Calculated properties

Calculations on a neutral Ti vacancy in HfTiSi4 [P2/c] (24-atom cell, from the pure elements) with SevenNet-l3i5 (machine-learned potential) yield a defect formation energy of 3.6 eV.
Calculations on Cd_Li^{0} (site 2 of 4) in Li4PdCdIn2 [R3m] (pure-element reservoirs, 32-atom supercell) with PET-MAD-S 1.6 (machine-learned potential) yield a defect formation energy of 0.2 eV.
With r²SCAN+D3(BJ), we obtain for Sb_Sn in α-tin(II) oxide [P4/nmm] (doped with 12.5% antimony) a lattice parameter along the a axis of 3.777 Å, a lattice parameter c of 4.639 Å, a doped-site bond distance d_avg, averaged over the 4 nearest neighbours of 2.108 Å and a change in cell volume per atom of -3.926 %.
With GGA-PBEsol, we obtain for the (010) face of SiGe [Imm2] (H-terminated 11.9 Å slab) an ionisation energy of 4.5 eV.
Calculations on N_O (site 3 of 4) in LiScBi2O7 [C2] (doped with 7.14% nitrogen) with GGA-PBEsol yield a total spin moment per cell of 1 μ_B and a maximum local spin moment of 1.054 μ_B.
With GGA-PBE, we obtain for N_C^{0} (next to 4 Hf and 2 Ti) in Hf7TiC4N4 [Pmm2] (32-site supercell) an average outward displacement of the defect's nearest neighbors of 0.013 Å and a greatest distance moved by any host atom of 0.033 Å.
Calculations on a neutral Ge-on-Si antisite in Sn2SiGe3 [P3m1] (24-atom cell, from the pure elements) with PET-OMat-S (machine-learned potential) yield a defect formation energy of -0.2 eV.
With GGA-PBEsol, we obtain for Zr2TaC2N [I4/mmm] an atomic volume of 12 Å³ per atom.
With r²SCAN, we obtain for La_Na^{0} in NaLaZr2O6 [Imm2] (pure-element reservoirs, 40-atom supercell) a defect formation energy of -0.2 eV.
With GGA-PBEsol, we obtain for the (111) surface of Rh [Fm-3m] (19.7 Å film) a computed bandgap energy of 0.0 eV. Experiment gives bulk Rh (Fm-3m) a band gap of 0 eV (a metal, no gap).
Calculations on the (11-20) face of Na5Cl4Br [R-3m] (film thickness 6.0 Å) with GGA-PBEsol yield a surface formation energy of 0.4 J m-2.
Calculations on Ga_Si in HfSiC2 [Cmc21] (at a (10-10) biaxial strain of +1.5% (ordered structure's axes), site fraction 1/8) with PET-MAD-S 1.6 (machine-learned potential) yield a ΔE_sub of 1.2 eV.
Calculations on the (100) face of hafnium zirconate [Pmmn] (film thickness 5.4 Å) with GGA-PBE (remark: doubtful: it includes the strain energy of another functional's geometry) yield a surface formation energy of 1.7 J m-2.
With PBE+D3(BJ), we obtain for AlBN2 [Cm] an atomic volume of 8 Å³ per atom.
Calculations on KBiAlTaO6 [P4mm] with MACE-MPA-0+D3(BJ) (machine-learned potential) yield an atomic volume of 12 Å³ per atom.
Calculations on the (001) surface of CsCNO [Pnma] (11.2 Å film) with GGA-PBEsol yield a surface formation energy of 0.1 J m-2.
Calculations on Zn_i^{0} in MgZn3O4 [R3m] (pure-element reservoirs, 32-atom supercell) with optB88-vdW (remark: doubtful: it includes the strain energy of another functional's geometry) yield a defect formation energy of 3.8 eV.
With GGA-PBE, we obtain for a two-dimensional (2D) nanosheet of ZrTeSe a formation enthalpy of -1.1 eV atom⁻¹.
Calculations on NbMnSi [P-62m] with GGA-PBEsol yield a lattice parameter along the a axis of 6.366 Å and a lattice parameter c of 3.435 Å. Experiment gives NbMnSi (P-62m) a = 6.416, c = 3.553 Å (Fe2P type, 293 K).
With r²SCAN, we obtain for N_C (site 3 of 6) in ZrNb3Si2C6 [P3m1] (site fraction 1/18) a ΔE_sub of -1.1 eV.
Calculations on PdSbTe [P213] with r²SCAN yield an atomic volume of 24 Å³ per atom. In experiments on it, the volume is 23.27 Å³/atom (diffraction).
With HSE, we obtain for a two-dimensional (2D) nanosheet of In3TeSeS [Cm] (1-layer slab) (remark: doubtful) an E_vac − E_CBM of 4.0 eV.
With PET-OMAD-S (machine-learned potential), we obtain for the (100) surface of Cu3BrI2 [Imm2] (6.3 Å film) a surface formation energy of 0.1 J m-2.
Calculations on Va_F^{0} in rock salt potassium fluoride (32-site supercell) with GGA-PBEsol yield a total spin moment per cell of 1 μ_B and a maximum local spin moment of 0.015 μ_B.
With WC, we obtain for Pb_Sb (4-fold site) in LaPd2Sb2 [P4/nmm] (doped with 12.5% lead) a density of states within about 0.4 eV of the Fermi energy of 0.458 states/eV per atom.
With SCAN, we obtain for a (110)-oriented film of indium monoarsenide (roughly 11 angstroms thick) an E_vac − E_CBM of 4.2 eV.
With SevenNet-l3i5 (machine-learned potential), we obtain for ScZnAlO4 [Imma] an atomic volume of 11 Å³ per atom.
Calculations on the (110) face of Li2AuGa [F-43m] (film thickness 4.4 Å) with WC yield a computed bandgap energy of 0.0 eV.
Calculations on the (11-20) face of Au3AgIn [P3m1] (film thickness 9.2 Å) with r²SCAN yield a workfunction of 4.6 eV.
Calculations on a neutral Se vacancy in CdHgSeTe [Pmm2] (32-atom cell, from the pure elements) with r²SCAN yield a defect formation energy of 2.2 eV.
Calculations on Ga4SbAs3 [P-43m] with DFT-LDA yield a modulus of rigidity (Hill average) of 41.20 GPa, a Hill Young's modulus E_H of 103.0 GPa, an alloy formation enthalpy from the F-43m parent compounds GaSb and GaAs of 25.86 meV/atom, an isotropic Poisson ratio (VRH) of 0.250, a calculated Vickers hardness (empirical relation) of 6.222 GPa and a polycrystalline P-wave velocity of 4.729 km s⁻¹.
With DFT-LDA, we obtain for a neutral Ga vacancy (next to 1 Ga and 3 Se) in a sheet of Ga2SeS (36-atom cell, from the pure elements) (remark: doubtful: it includes the strain energy of another functional's geometry) a defect formation energy of 2.4 eV.